Calculated properties

With HSE06, we obtain for TiZnMg2 (P4/mmm, no. 123) a computed band gap of 0.00 eV.

With r²SCAN, we obtain for PdPtB (P2/m) (2 + 2 superlattice) a density of states within about 0.4 eV of the Fermi level of 0.249 states/eV per atom, a shear modulus (Hill average) of 49.41 GPa, a Young's modulus (Hill average) of 137.2 GPa, a Poisson's ratio (Hill average) of 0.388, a longitudinal speed of sound in a polycrystal of 4.499 km/s and a transverse speed of sound in a polycrystal of 1.922 km/s.

With PBEsol, we obtain for Zr2Cu2SnSiP2 (P-4m2, no. 115) a formation energy of -0.69 eV per atom.

Calculations on VCoGe2 (P4/nmm, no. 129) with LDA (remark: doubtful: it includes the strain energy of another functional's geometry) yield a formation energy of -0.25 eV per atom.

Calculations on BaAlSnH (P3m1, no. 156) with HSE06 yield a hole mass (harmonic mean over directions) of 0.216 m_e.

With HSE06+D3, we obtain for ordered Hf0.5Ti0.5S2 (P-3m1, no. 164) (2/2 superlattice) a computed band gap of 1.13 eV.

With PBEsol, we obtain for MnVRh2 (P4/mmm) (4 + 4 superlattice) a density of 9.894 g/cm³, a mean distance to the nearest neighbour of 2.606 Å, a lattice constant a of 2.719 Å, a lattice constant c of 28.30 Å, a mean distance from V to its 12 nearest neighbours of 2.657 Å and a mean distance from Mn to its 12 nearest neighbours of 2.639 Å.

Calculations on La2S3 (P21/m) with PET-OMat-S (machine-learned potential) yield a volume of 27.2 Å³ per atom. In the lab, La2S3 (Pnma) shows a volume of 25.78 Å³/atom (diffraction).

Calculations on GaBiAl2O6 (R3) (1 + 1 superlattice) with LDA yield a hole mass (harmonic mean over directions) of 1.669 m_e.

Calculations on SrCeN2 (R-3m, no. 166) with LDA (remark: doubtful: it includes the strain energy of another functional's geometry) yield a formation energy of -1.46 eV per atom.

With HISS, we obtain for Ni4In3Sn3 (P2/m, no. 10) (1/1 superlattice) a density of states within about 0.4 eV of the Fermi level of 0.266 states/eV per atom.

With PBEsol+D3, we obtain for Na2GeO3 (Cmc2_1, no. 36) a mean electron effective mass of 0.42 electron masses.